In the lab, Ga0.25Al0.75N (alloy, wurtzite, P63mc) shows a band gap of 5.25 eV (film, 300 K, deep-UV photoluminescence).
Q: What does HSEsol give for a neutral Al vacancy defect (site 2 of 2) in ordered Ga0.25Al0.75N [C222] (under -2.4% of biaxial strain in the (110) plane ({100} on the underlying cubic axes), 32-atom cell) (remark: doubtful: the run may have ended in a false, metastable or unconverged electronic or spin state)?
A: The calculated widest band gap in the vicinity of the Fermi level is 3.169 eV, the calculated electronic gap between occupied and empty levels is 0.000 eV, the total magnetic moment per cell is 0.000 Bohr magnetons and the max. atomic spin moment m_s is 0.000 Bohr magnetons.

Q: What does rev-vdW-DF2 give for neutral antisite Mo on the Te sublattice in 2H-molybdenum(IV) telluride [P63/mmc] (24-atom cell)?
A: The average displacement of first-nearest-neighbor atoms away from the defect site is -0.155 Å and the max. displacement of host atoms is 0.157 Å.

Measurements on Cu (Fm-3m) find a mean surface energy of 1.75 J/m² (in ultra high vacuum or helium).
Task: estimate the MEAM (force field) result for a hcp copper(0001) slab (16.5 Å film).
Answer: E_surf 1.15 J m-2

Q: What does DFT (PBEsol) give for a two-dimensional structure of ordered Sn0.5Ge0.5S2?
A: The hole effective mass m_h* harmonically averaged over directions is 0.496 m₀.

Q: What does DFT (PBE) give for a cadmium(II) oxide(1 1 0) slab [F-43m] (3.6 Å film)?
A: The ionization potential (IP) is 5.67 eV.

Q: What does r2SCAN meta-GGA give for the neutral Cu interstitial in silver(I) perrhenate [I41/a] (24-atom cell)?
A: The max. displacement of host atoms is 0.480 Å.

Task: estimate the DFT-LDA result for Ge at the As position (site 1 of 2) in In3NAs2 [P3m1] (12.5% Ge).
Answer: N(E) within ~0.4 eV of E_F 0.180 states/eV per atom

Q: What does DFT (PBEsol) give for Li2In5Ag [I4/mmm]?
A: The ΔE_f is -0.17 eV/atom.

Q: What does DFT-LDA give for a B1 yttrium monoantimonide(0 0 1) slab (18.6 Å film)?
A: The N(E) within ~0.2 eV of E_F is 0.122 states/eV per atom.

Q: What does DFT (PBEsol) give for YAlScGaN4 [Cm]?
A: The calculated electronic band gap is 1.23 eV.

Task: estimate the DFT (PBEsol) result for W2CoNi [Pmmm].
Answer: volume per atom 12.8 Å^3/atom

Q: What does PET-MAD-S 1.6 (machine-learned potential) give for ordered In0.8Ga0.2Sb [Cm]?
A: The VRH shear modulus G is 22.46 GPa, the Hill Young's modulus E_H is 57.54 GPa, the ν_H is 0.281, the H_V (empirical estimate) is 3.392 GPa, the v_L (polycrystal) is 3.625 km/s and the transverse acoustic velocity v_T in polycrystalline form is 2.002 km/s.